DFT results

## AlScY₂N₄ (space group R3m, No. 160), (112̄0) face, 6.6 Å film
MACE-MPA-0 (machine-learned potential) results
surface formation energy: 1.56 J/m^2

## GaInN₂ (space group P3m1, No. 156), (112̄0) face, 10.1 Å film
MACE-MPA-0 (machine-learned potential) results
surface formation energy: 1.16 J/m^2

## ZrHf₂S₂Se₂Te₂ (space group C2, No. 5)
r2SCAN+D3(BJ) results
mean bond length at the Hf site for 6-fold coordination: 2.698 angstrom
mean bond length at the Zr site for 6-fold coordination: 2.719 angstrom

## InBP2 (space group R3m), Ge substituting for P (4-fold site), 1 in 14
PET-MAD-S 1.6 (machine-learned potential) results
substitutional energy: 1.50 eV

## hexagonal close-packed Tc, (101̄0) face, 14.1 Å film
GGA-PBEsol results
calculated Eg: 0.00 eV
experimental value: bulk Tc (P63/mmc): band gap 0 eV (a metal, no gap)

## Li₆TeO₆ (space group R3̄, No. 148), (101̄1) face, 5.0 Å film
GGA-PBE results
electron affinity (EA): 2.08 eV

## TiPbBr₆ (space group R3, No. 146), 2D slab, 4 layers
GGA-PBEsol results
remark: doubtful
electron affinity (EA): 5.67 eV

## GeSi₃ (space group Pmn2₁, No. 31), (100) face, 7.8 Å film, hydrogen-capped
HSE06@PBE results
calculated minimum direct energy gap: 1.836 eV

## rock-salt NaF (space group Fm-3m), (001) surface, 9.4 Å film
PW91 results
electron affinity (EA): 1.22 eV

## PbMgO₂ (space group P4/nmm, No. 129), (100) face, 8.0 Å film
GGA-PBE results
VBM depth below vacuum: 4.43 eV

## anatase TiO2 (space group I41/amd), (110) surface, 6.6 Å film
LDA results
mean distance to the closest neighbouring atom: 1.833 angstrom
slab thickness d between the centres of the outermost atoms: 5.524 angstrom
minimum interatomic distance: 1.776 angstrom

## NiFe₂Ru (space group P4/mmm, No. 123), (110) face, 4.2 Å film
r²SCAN results
workfunction: 4.78 eV

## Ti₄CN (space group I4̄m2, No. 119), (100) face, 6.2 Å film
PET-MAD-S 1.6 (machine-learned potential) results
surface formation energy: 2.22 J/m^2

## Ga₂NP (space group P3m1, No. 156), Si substitutional on Ga (next to 1 N), 12.5% Si
WC results
density of states within about 0.4 eV of the Fermi energy: 0.134 states/eV per atom

## Cu₅Ca (space group P6/mmm, No. 191), neutral vacant Cu site (8-fold site), 36-atom cell
LDA results
density of states within about 0.4 eV of the Fermi energy: 0.402 states/eV per atom

## LaTe₃ (space group Cmcm, No. 63)
PBE+D3(BJ) results
density of states within about 0.2 eV of the Fermi energy: 0.252 states/eV per atom

## Si3GeN4O2 (space group P1)
GGA-PBE results
density ρ: 3.215 g/cm^3
mean distance to the closest neighbouring atom: 1.692 angstrom
a-axis length: 4.963 angstrom
unit-cell parameter b: 5.333 angstrom
c: 5.345 angstrom
mean bond length at the Si site for 4-fold coordination: 1.716 angstrom

## Nb₄TaHfN₆ (space group Amm2, No. 38), neutral vacant Nb site (site 1 of 4), 24-atom cell
r²SCAN results
density of states within about 0.4 eV of the Fermi energy: 0.263 states/eV per atom

## SnZrSr₂O₆ (space group Fm3̄m, No. 225)
GGA-PBE results
compression modulus: 144 GPa

## InSc₅N₆ (space group C2/m, No. 12), (100) face, 9.6 Å film
SevenNet-0 (machine-learned potential) results
surface formation energy: 2.28 J/m^2

## GaIn₂As₃ (space group Imm2, No. 44), (100) face, 6.3 Å film
PBE+D3 results
electron affinity (EA): 4.53 eV

## ZrHf₂CN₂ (space group P3̄m1, No. 164)
PET-OMat-S (machine-learned potential) results
C44: 165.1 GPa
polycrystalline Poisson's ratio ν (Hill average): 0.242
isotropic aggregate VP: 6.287 km/s
polycrystalline shear wave velocity: 3.668 km/s
elastic-constant Debye temperature TD: 527.2 K

## Sn2Si3GeC4 (space group P3m1)
GGA-PBE results
remark: doubtful: the cell and its end members may not have kept one structure
ΔH_mix relative to Sn₂Si₃C₅ (P3m1) and Sn₂Si₃Ge₅ (P3m1): 3.392 meV per atom

## Cu2Al3 (space group P-3m1), Hg substituting for Al (11-fold site), under +1.6% of biaxial strain in the (0001) plane, 1 in 27
LDA results
density of states within about 0.4 eV of the Fermi energy: 0.289 states/eV per atom

## BiSrSbO₆ (space group P312, No. 149)
GGA-PBEsol results
volume: 15.2 Å³/atom

## Na2LiF3 (space group P-3m1), neutral Li vacancy, 24-atom cell
GGA-PBE results
mean radial displacement of the defect's first coordination shell (positive outward): 0.150 angstrom
maximum host-atom displacement: 0.160 angstrom

## PdAu2Ag2Sb (space group P-4m2), Cd substituting for Ag (next to 4 Au and 4 Pd), 25% Cd
r²SCAN results
density of states within about 0.4 eV of the Fermi energy: 0.400 states/eV per atom

## TiHfPbSrO₆ (space group I4̄, No. 82), vanadium substitutional on Ti, 1 in 4
GGA-PBEsol results
M_tot per cell: 1 μ_B
largest atomic spin magnetic moment: 0.691 μ_B

## Ca₂BaSb₂ (space group P3̄m1, No. 164), (112̄0) face, 5.1 Å film
LDA results
mean distance to the closest neighbouring atom: 3.082 angstrom
slab thickness d between the centres of the outermost atoms: 2.488 angstrom
minimum interatomic distance: 3.015 angstrom

## TiMoGe2 (space group P-6m2)
GGA-PBE results
volume: 16.1 Å³/atom

## Pd2Te2SeS (space group Pm), I substituting for Se, 1 in 4
GGA-PBE results
density of states within about 0.4 eV of the Fermi energy: 0.465 states/eV per atom

## WC-type TaC (space group P-6m2), (11-20) surface, 6.0 Å film
GGA-PBEsol results
mean distance to the closest neighbouring atom: 2.107 angstrom
slab thickness d between the centres of the outermost atoms: 4.318 angstrom
minimum interatomic distance: 2.035 angstrom